Calculations on rhombohedral GaInAsSb (R3m) (+3% uniaxial deformation along [0001]) with SevenNet-0 (machine-learned potential) (remark: without LO-TO splitting) yield a highest optical phonon frequency at Γ of 189 cm^-1.

With PET-OMAD-S (machine-learned potential), we obtain for tetragonal TiWO₅ (I4mm) (remark: without LO-TO splitting) a highest optical phonon frequency at Γ of 1010 cm^-1.

With GGA-PBEsol, we obtain for 2H-CuAlO₂ (remark: without LO-TO splitting) a highest optical phonon frequency at Γ of 834 cm^-1. Measurements on CuAlO2 (rhombohedral delafossite, R-3m) find a highest zone-centre phonon of 767.2 cm⁻¹ (Raman spectroscopy).

With r²SCAN, we obtain for trigonal MgZnO₂ (P3m1) ([11̄00], [112̄0] shear strain component = +4.5%) (remark: without LO-TO splitting) a highest optical phonon frequency at Γ of 547 cm^-1.

With GFN1-xTB (tight binding), we obtain for orthorhombic In₃AuP₄ (Pmmm) (remark: doubtful: it relaxed to a cell whose proportions differ from the given one's by over 8%; without LO-TO splitting) a highest optical phonon frequency at Γ of 274 cm^-1.

Calculations on tetragonal Rb₂CaH₄ (I4/mmm) (-3% isotropic strain within the (110) plane) with WC (remark: without LO-TO splitting) yield a highest optical phonon frequency at Γ of 1205 cm^-1.

With CHGNet 0.3.0+D3(BJ) (machine-learned potential), we obtain for t-HfO₂ (+2% isotropic strain within the (110) plane) (remark: without LO-TO splitting) a highest optical phonon frequency at Γ of 650 cm^-1. In experiments on unstrained HfO2 (P21/c), the highest zone-centre phonon is 773 cm⁻¹ (Raman scattering).

Calculations on rhombohedral InGaNAs (R3m) with SevenNet-l3i5 (machine-learned potential) (remark: without LO-TO splitting) yield a highest optical phonon frequency at Γ of 417 cm^-1.